Calculated properties

formula  space group  system  experimental value  method  remark  energy of formation [eV/atom]
tin selenide SnSe₂  -  two-dimensional crystal  -  AM05  doubtful: it includes the strain energy of another functional's geometry  -0.36
In-Al compound In₂Al₅  C2/m  -  -  PET-OMAD-S (machine-learned potential)  -  0.09
ordered LaScSn₀.₅Si₀.₅  I4mm  -  -  PBE  doubtful: it includes the strain energy of another functional's geometry  -0.61
WTaSe₂Te₂  P6̄m2  -  -  rev-vdW-DF2  -  -0.43
In₅BN₆  P3m1  -  -  rev-vdW-DF2  doubtful: it includes the strain energy of another functional's geometry  0.15
Cd₇SeSTe₅  Cm  -  -  PBEsol  doubtful: it includes the strain energy of another functional's geometry  -0.42
Pb₃C₂Ge  P3m1  -  -  LDA  doubtful: it includes the strain energy of another functional's geometry  1.22
Cu2NiSn  F-43m  -  Cu2NiSn (alloy, Fm-3m): formation enthalpy -56.39 kJ/mol (298 K, tin solution drop calorimetry)  MACE-MPA-0 (machine-learned potential)  -  -0.04
ordered Sc₀.₅In₀.₅N  P1̄  -  -  PW91  doubtful: it includes the strain energy of another functional's geometry  -0.80
ordered ZnTe₀.₅S₀.₅  P4̄m2  -  -  AM05  -  -0.49
HfZrTiSe6  P3m1  -  -  rev-vdW-DF2  -  -1.27
Fe-Co-Ni compound Fe₂Co₂Ni  R3m  -  -  BLYP  doubtful: it includes the strain energy of another functional's geometry  0.04
vanadium copper oxide V₃Cu₃O₈  R3̄m  -  -  PBE+U  -  -1.80
ordered Tl₂Ga₀.₅Al₀.₅Sb₃  Pm  -  -  PET-OMat-S (machine-learned potential)  -  0.06
NaLaAg10  P6/mmm  -  -  PET-OMat-S (machine-learned potential)  -  -0.10
RuNiCu4Al6  P2/m  -  -  LDA  -  -0.26
Mg₂TiGeO₆  R3  -  -  MACE-MPA-0 (machine-learned potential)  -  -2.64
Sc3AlO6  R3  -  -  RPBE  -  -3.23
Fe₃Co₃AsP₂  Pm  -  -  LDA  doubtful: it includes the strain energy of another functional's geometry  -0.46
La₂TiN₂S₂  P6̄m2  -  -  PBE  -  -1.22
tantalum tungsten niobium phosphide Ta₂WNbP₄  P3m1  -  -  SevenNet-l3i5 (machine-learned potential)  -  -0.90
ordered RuGe₀.₁₂₅Si₀.₈₇₅  R3  -  -  PBEsol  -  -0.65
Al-Ag-Cu compound Al₂AgCu  P6̄m2  -  -  PET-OMat-S (machine-learned potential)  -  -0.08
spinel CdIn2O4  Fd-3m  -  -  TPSS  doubtful: it includes the strain energy of another functional's geometry  -1.49
barium zirconium niobium oxide Ba₂ZrNbO₆  P4/mmm  -  -  PBEsol  -  -3.17
ordered Zr₀.₂₅Ti₀.₇₅Si  Pm  -  -  r²SCAN+rVV10  doubtful: it includes the strain energy of another functional's geometry  -0.84
HfZrO4  Cmmm  -  -  LDA  -  -3.76
alpha-EuB₂O₄  -  -  -  PBE+U  -  -3.09
B2 RuNb  -  -  -  SevenNet-l3i5 (machine-learned potential)  -  -0.18
ordered CrSe₀.₅Te₀.₅  P3̄m1  -  -  PET-OMat-S (machine-learned potential)  -  -0.14
GaAl2BP4  Cm  -  -  PBEsol  -  -0.31
tantalum molybdenum silicide Ta₂MoSi₆  C222  -  -  PBEsol  doubtful: it includes the strain energy of another functional's geometry  -0.55